Simulation summary

* monoclinic Cd3O8Rb10 (Cm): r2SCAN meta-GGA magnetic moment per atom 0.00 μB per atom
* α-BaCu2Se2: DD-r2SCANH with spin-orbit coupling theoretical band-gap energy 1.71 eV; vs measured: optical gap = 1.8 eV (roughly, at room temperature, by optical transmission and diffuse reflectance, on a polycrystal)
* orthorhombic Cu3S4Sb (Pmn21): r2SCAN meta-GGA density 4.73 g/cm3, energy above the convex hull of competing phases 21 meV/atom, cohesion energy 3.56 eV atom⁻¹; vs measured: Cu3S4Sb (famatinite, I-42m): density = 4.69 g/cm³ (299 K, X-ray cell volume)
* hexagonal AsEuLi (P63/mmc): r2SCAN+rVV10 magnetic moment per atom 2.33 μB per atom